Experimentally, MgMn6Ge6 (P6/mmm) has an ordered moment of 2.02 μB (for Mn, 1.4 K, neutron powder diffraction) and a saturation moment per atom of 0.9385 μB (polycrystal, in a saturating field, 5 K, magnetisation at 9 T). r²SCAN predicts that MgMn6Ge6 in P6/mmm (remark: the magnetic order is undecided) has a largest atomic moment of 2.49 μB, a magnetisation of 0.00 T, a size of the spin polarisation at Fermi level of 0.0 % and a lead of parallel spins over the best other order of 0.0 meV per magnetic atom.
r²SCAN predicts that Cs2LiRuO4 in Cmc21 (remark: the magnetic order is undecided) has a largest atomic moment of 0.44 μB, a magnetisation of 0.08 T and a lead of parallel spins over the best other order of 0.0 meV per magnetic atom.